r2SCAN meta-GGA run on monoclinic PaUCo2 (space group No. 5) finished: formation energy per atom = -0.16 eV atom⁻¹
r2SCAN meta-GGA run on orthorhombic BaTaNbO6 (space group No. 26) finished: r2SCAN full-QHA average linear CTE at 300 K = 7.2 ppm/K, r²SCAN percentage of the remaining modes' thermal expansion offset at 300 K by modes that stiffen with increasing volume = 0.0 %
HSE06 hybrid DFT run on rhombohedral LaMoN3 (space group No. 161) finished: calculated smallest direct band-gap energy E_g,dir = 2.35 eV
r2SCAN meta-GGA run on hexagonal RaGaSiH (space group No. 186) finished: formation energy per atom = -0.40 eV atom⁻¹
r2SCAN meta-GGA run on hexagonal Mg2AlB6 (space group No. 191) finished: magnetization M = 0.00 μ_B/atom
r2SCAN+rVV10 run on tetragonal Na2Sc2Sb2O (space group No. 139) finished: formation energy per atom = -1.55 eV atom⁻¹
HSE06 hybrid DFT run on RbIn4IBr4 (space group P4) finished: calculated smallest direct band-gap energy E_g,dir = 2.38 eV
an optimally tuned hybrid with spin-orbit coupling run on LiAgTe (space group F-43m) finished: calculated energy gap = 1.76 eV
r2SCAN+rVV10 run on Lu2CdSe4 (space group Fd-3m) finished: formation energy per atom = -1.71 eV atom⁻¹
r2SCAN meta-GGA run on tetragonal NaIrPbH6 (space group No. 129) finished: formation energy per atom = -0.22 eV atom⁻¹
HSE06 hybrid DFT run on orthorhombic lead hafnate (PbHfO3) (space group No. 38) finished: calculated smallest direct band-gap energy E_g,dir = 3.27 eV, D_calc = 10.14 g cm⁻³, formation energy ΔE_cp relative to the most competing phases = 44 meV/atom; vs experiment: PbHfO3 (perovskite, Pbam): band gap = 3.4 eV (optical measurement)
r2SCAN meta-GGA run on PdTl2 (space group I4/mcm) finished: formation energy per atom = -0.17 eV atom⁻¹
r2SCAN, of the electrons alone, at long wavelengths run on PdP4S5 (space group Pbca) finished: refraction index = 2.538, n_max − n_min = 0.144
HSE06 hybrid DFT run on trigonal cadmium metagermanate (CdGeO3) (space group No. 163) finished: volume per atom = 11.4 A^3/atom; vs experiment: CdGeO3 (C2/c): volume = 12.98 Å³/atom (diffraction)
r2SCAN+rVV10 run on tetragonal CaTl3F (space group No. 129) finished: D_calc = 9.27 g cm⁻³, formation energy ΔE_cp relative to the most competing phases = 55 meV/atom, cohesive energy (E_coh) = 3.38 eV atom⁻¹, density of states at the Fermi energy = 0.37 per eV per atom
r2SCAN meta-GGA run on tetragonal Pt3Sb (space group No. 139) finished: formation energy per atom = -0.19 eV atom⁻¹
r2SCAN meta-GGA run on monoclinic Tm2Hg4Cd2Zn (space group No. 12) finished: D_calc = 12.23 g cm⁻³, formation energy ΔE_cp relative to the most competing phases = 96 meV/atom, density of states at the Fermi energy = 0.35 per eV per atom
r2SCAN meta-GGA run on hexagonal BaPdBi (space group No. 194) finished: 300 K resistivity of 8-nm-wide square nanowires calculated with the r²SCAN functional = 46.8 μΩ-cm
r2SCAN meta-GGA run on YAB (YAB) finished: magnetization M = 0.00 μ_B/atom
rev-vdW-DF2 run on trigonal HfSeS (space group No. 156) finished: formation energy per atom = -1.49 eV atom⁻¹
r2SCAN meta-GGA run on cubic LiRh2Si (space group No. 225) finished: signed spin polarisation of the current (majority +, minority −) = 0.0 %, minimum plasma energy ħω_p over all directions = 6.74 eV, ω_p (maximum over directions) = 6.74 eV, resistivity–mean free path product = 10.4 10⁻¹⁶ Ω m², ρ_0λ along the optimal transport axis = 10.4 10⁻¹⁶ Ω m², (ρλ)_max (worst axis) = 10.4 10⁻¹⁶ Ω m²
r2SCAN+rVV10 run on monoclinic RbTlTeO3 (space group No. 14) finished: K_0 = 21 GPa
r2SCAN meta-GGA run on rhombohedral scandium aluminate (ScAlO3) (space group No. 160), temperature: 300 finished: τ_4ph⁻¹/τ_tot⁻¹ for heat-carrying modes (r2SCAN-BTE, T = 300 K) = 5 %, mean free path above which phonons carry half of the heat at 300 K (Boltzmann transport, r²SCAN) = 56.0 nm
r2SCAN+rVV10 run on TlIn3I3Br (space group Pm) finished: formation energy per atom = -0.62 eV atom⁻¹